Benchmark for EuHBr (P4/nmm)

Lattice constant c
- calculated, DFT-PBEsol: 7.07 Å
- expt.: 7.22 Å (matlockite type (PbFCl), single crystal, single-crystal X-ray diffraction)

Lattice constant a
- calculated, DFT-PBEsol: 4.053 Å
- expt.: 4.193 Å (powder, Guinier X-ray diffraction)
- expt.: 4.196 Å (matlockite type (PbFCl), single crystal, single-crystal X-ray diffraction)